First-principles data

Experimentally, CdSiO3 (P21/c) has a volume of 12.62 Å³/atom (293 K, diffraction). Within hybrid DFT (HSE06), CdSiO3 (space group R-3c) is found to have a V/N of 9.2 Å³ per atom.

Within DFT (r2SCAN), Y2Zn17 (space group R-3m) ((0001) biaxial strain, ε∥ = +2.4%, ε⊥ = 0) is found to have an electronic density of states near the Fermi level (within about 0.4 eV) of 0.237 states/eV per atom, a strain-induced change in total energy of 11.65 meV atom⁻¹ and an average in-plane stress (tensile positive) of 4.988 GPa.

Ag3In2 (space group Fddd) was studied in SevenNet-l3i5 (machine-learned potential), where its formation energy per atom equals 0.00 eV/atom.

A sheet of CuCl2 (-1.2% uniaxial strain in its plane, at right angles to a shortest lattice vector) was studied in DFT (LDA), where its magnetic moment per atom equals 0.00 Bohr magnetons per atom.

Within PET-OMat-S (machine-learned potential), MgAgAlSe3 (space group Cm) ([010] axis strained by -3%, remaining dimensions unchanged) is found to have a strain-induced change in total energy of 5.472 meV atom⁻¹ and a σ_uniaxial (tensile > 0) of -2.311 GPa.

Within DFT (PBEsol), EuCo4P3 (space group P4/mmm) is found to have a calculated band-gap energy of 0.00 eV.

Pb3Mg3S2Se4 (space group P-3m1) was studied in DFT (PBEsol), where its formation energy per atom equals -0.88 eV/atom.

LaRhGa4Si2 (space group P4/mmm) (with the lattice vectors of LaRhAl4Si2) was studied in DFT (PBEsol), where its elastic stiffness c33 equals 145.6 GPa, its elastic stiffness c44 equals 57.18 GPa, its ν (Hill average) equals 0.347, its longitudinal wave velocity of the polycrystalline aggregate equals 4.730 km s⁻¹, its transverse wave speed cT in a polycrystalline solid equals 2.290 km s⁻¹ and its elastic Debye temperature θD equals 293.2 K.

NbRhAl5 (space group P4/mmm) was studied in SOGGA, where its calculated band-gap energy equals 0.00 eV.

Ti2N2Te (space group P-3m1) was studied in DFT (PBEsol) (remark: without LO-TO splitting), where its highest Γ-point phonon frequency equals 583 cm-1.

Within DFT (PBEsol), Sn3Zn3Se4Te2 (space group P3m1) (on the lattice of Hg3Zn3Se4Te2) is found to have an average distance from each atom to its closest neighbor of 2.587 Å and a Sn-site bond length averaged over the 4 nearest neighbours of 2.843 Å.

Within hybrid DFT (HSE06), Pd2AuCuSn4 (space group P-3m1) (remark: without LO-TO splitting) is found to have a highest Γ-point phonon frequency of 205 cm-1.